{"compound": "Y-123 (YBa2Cu3O7)", "system": "+1% biaxial strain in the (001) plane", "method": "PET-MAD-S 1.6 (machine-learned potential)", "volume [Å³/atom]": 13.4, "expt.": "unstrained YBa2Cu3O7 (Pmmm): volume = 13.24 Å³/atom (diffraction)"}
{"compound": "Ir2ZnSi2", "space_group": "P-3m1", "system": "+0.5% biaxial strain in the (0001) plane", "method": "PBE", "volume [Å³/atom]": 15.2}